First-principles data

Q: What does r2SCAN give for RbFeF₄ (R3m, No. 160)?
A: The V/N is 15.1 Å3/atom.
Experiment gives RbFeF4 (Pbcm) a volume of 15.30 Å³/atom (diffraction).

Q: What does r2SCAN+U give for perovskite NdNiO₃ (Pnma, No. 62)?
A: The V/N is 11.2 Å3/atom.
Experiment gives it a volume of 11.04 Å³/atom (diffraction).

Task: estimate the r2SCAN result for CaZrSe₃ (Pnma, No. 62).
Answer: V/N 25.3 Å3/atom

Q: What does r2SCAN+U give for ZnFe2O4 (R3m)?
A: The V/N is 10.7 Å3/atom.
When ZnFe2O4 (Fd-3m) is measured, the volume is 10.74 Å³/atom (diffraction).

Q: What does r2SCAN+rVV10 give for AuCl (Ibam, No. 72)?
A: The V/N is 24.4 Å3/atom.

Q: What does r2SCAN+U give for K2FeO(PO4) (P21)?
A: The V/N is 16.4 Å3/atom.

Q: What does r2SCAN give for NiV2Se4 (C2/m)?
A: The V/N is 18.8 Å3/atom.
As measured, it has a volume of 17.41 Å³/atom (diffraction).

Task: estimate the r2SCAN result for ScBeAl₂ (Cmcm, No. 63).
Answer: V/N 15.7 Å3/atom

Q: What does r2SCAN give for YZrSb (I4/mmm, No. 139)?
A: The V/N is 25.4 Å3/atom.

Task: estimate the optB86b-vdW result for tetragonal BiOCl.
Answer: V/N 18.8 Å3/atom
When it is measured, the volume is 18.52 Å³/atom (diffraction).

Q: What does r2SCAN give for Th₂ZrO₆ (Immm, No. 71)?
A: The V/N is 13.4 Å3/atom.

Q: What does r2SCAN give for U₄BC₃ (C2/m, No. 12)?
A: The V/N is 14.2 Å3/atom.